Computed values

formula & space group & system & experiment & method & remark & result \\
\hline
SrSnBr$_4$ & P4/nmm & at 4 GPa & - & rVV10 & - & hole mass (harmonic mean over directions) 0.867 m_e \\
Ga$_2$SeS & - & 2D slab & - & DFT-r2SCAN & doubtful & ionization potential 6.40 eV \\
Co$_3$NiPt$_4$ & Im$\bar{3}$m & - & - & EAM (force field) & - & lowest optical phonon at the zone centre (negative if imaginary) 12.42 cm⁻¹ \\
K$_2$Ag$_2$SeTe & P4mm & - & - & r2SCAN+D3(BJ) & - & calculated smallest direct gap 1.107 eV \\
LaAlO3 & P3m1 & - & LaAlO3 (Pm-3m): volume = 11.11 Å³/atom (diffraction) & SCAN & - & volume 13.3 Å³/atom \\
MnFe$_2$Pd$_3$Ni$_6$ & Pmm2 & +2.4% biaxial strain in the (001) plane, other dimensions held & - & optB88-vdW & - & magnetic moment 1.19 μB/atom \\
In3Ga2P5 & R3m & +1.5% uniaxial strain along [11-20] & - & DFT-PBEsol & - & energy relative to the unstrained cell 1.541 meV/atom; uniaxial stress, positive in tension 1.448 GPa \\
Zr$_3$Si$_3$N$_8$ & R3 & - & - & DFT-PBE & - & shear modulus (Hill average) 56.39 GPa; Young's modulus (Hill average) 150.3 GPa; elastic constant C11 200.8 GPa; elastic constant C12 117.3 GPa; elastic constant C13 95.51 GPa \\
In$_3$O$_4$Br & P4/mmm & at 16 GPa & - & DFT-PBEsol & - & change in volume -16.42 % \\
V$_3$Se$_4$ & C2/m & +1% biaxial strain in the (001) plane & - & PET-OMat-S (machine-learned potential) & - & energy relative to the unstrained cell 1.280 meV/atom; mean in-plane stress, positive in tension 1.137 GPa \\
Tl$_6$SiGeF$_{14}$ & Cmmm & at 4.5 GPa & - & DFT-PBEsol & doubtful & electron effective mass 0.47 m_e \\
m-HfO$_2$ & - & -1% biaxial strain in the (001) plane & - & DFT-PBE & doubtful & hole mass (harmonic mean over directions) 2.576 m_e \\